Simulation summary

* TaNbAl6 (space group C2/m), neutral Ta-on-Al antisite (next to 8 Al, 3 Nb and 1 Ta), 24-atom cell, from the pure elements: PET-OMat-S (machine-learned potential) formation energy 1.38 eV
* MoPO5 (space group P4/n), Sn_{P} center, 1/4 substitution: GGA-PBEsol (remark: doubtful) substitution energy 3.66 eV
* Ca2CuO2Cl2 (space group I4/mmm), (100) surface, 5.7 Å film: DFT-LDA work function 4.88 eV
* ordered In0.5Ga0.5AlO3 (space group R3), Pb_{Al} center (site 2 of 2), 1/8 substitution: GGA-PBE net spin moment of the cell 0.926 μB, largest spin moment on one atom 0.214 μB
* LuN (space group Fm-3m): PBE+D3(BJ) volume 12.9 Å³/atom [experiment: volume = 13.53 Å³/atom (diffraction)]
* GeSiAs2O (space group Cc): PBE+D3(BJ) hole mass (harmonic mean over directions) 0.519 m_e
* γ-GaSe (space group R3m): HSE06@PBE computed smallest direct gap 1.688 eV [experiment: band gap = 2.1 eV (Photoluminescence)]
* body-centered cubic V: BLYP volume 13.8 Å³/atom [experiment: volume = 13.72 Å³/atom (diffraction)]
* BaYbPBr (space group R3m): GGA-PBE (remark: without LO-TO splitting) highest zone-center phonon 229 cm-1
* WMo2(10-10) (space group P-3m1), 11.5 Å thick: r²SCAN density of states within about 0.2 eV of the Fermi level 0.632 states/eV per atom
* graphite (C) (space group P63/mmc), sheet, 1 layer: r²SCAN (remark: doubtful) work function 4.30 eV [experiment: C (graphene monolayer, P63/mmc): work function = 4.41 eV (monolayer, UPS)]
* Cs2SiF6 (space group Fm-3m): DFT-LDA formation energy -3.40 eV/atom [experiment: formation enthalpy = -3.226 eV/atom (298 K)]
* ordered Zr0.5Ti0.5PtSi(100) (space group Pmn21), 3.9 Å thick: DFT-LDA (remark: doubtful: it includes the strain energy of another functional's geometry) surface energy 2.56 J/m2
* TiTaSi4(010) (space group P21/m), 5.4 Å thick: GGA-PBE work function 4.54 eV
* Li2MnCoAs2(001) (space group P-4m2), 18.7 Å thick: GGA-PBE (remark: doubtful) density of states within about 0.2 eV of the Fermi level 0.564 states/eV per atom, spin polarisation near the Fermi level -2.02 %, largest spin moment on one atom 2.491 μB
* IrAl (space group P3m1), neutral Ir vacancy (site 2 of 4), under -3% of biaxial strain in the (0001) plane, 32-atom cell, Al-rich: r²SCAN (remark: doubtful: it includes the strain energy of another functional's geometry) formation energy 0.46 eV
* ordered W0.5Mo0.5Te1.5S0.5, two-dimensional crystal: CHGNet 0.3.0 (machine-learned potential) energy of mixing from WMoS4 and WMoTe4 as such sheets 35.33 meV/atom
* VPt2Si3 (space group Pmc21), neutral Pt-on-V antisite, 24-atom cell, from the pure elements: r²SCAN (remark: doubtful: it includes the strain energy of another functional's geometry) formation energy 1.01 eV
* ordered Ta0.5Nb0.5As0.5P0.5 (space group Imm2): GGA-PBEsol density of states within about 0.2 eV of the Fermi level 0.163 states/eV per atom, mean Fermi velocity 3.508 10⁵ m/s
* ordered SnSi1.5Ge0.5C2(11-20) (space group P3m1), 3.4 Å thick: r²SCAN (remark: doubtful: it includes the strain energy of another functional's geometry) surface energy 0.97 J/m2
* ZrTa6C7 (space group R-3m), Mo_{Ta} center (site 1 of 3), 5.56% Mo doping: GGA-PBEsol lattice constant a 3.157 Å, lattice constant c 54.13 Å, mean distance from the doped site to its 6 nearest neighbours 2.225 Å, change in volume per atom -0.330 %
* ZrTi2N3 (space group I4/mmm), Mn_{Ti} center, 1/10 substitution: GGA-PBE substitution energy 3.02 eV
* WS3 (space group P4/ncc): rev-vdW-DF2 volume 24.2 Å³/atom
* ordered PdSn0.5Ge0.5(100) (space group Pmn21), 3.6 Å thick: GGA-PBEsol (remark: doubtful) density of states within about 0.2 eV of the Fermi level 0.770 states/eV per atom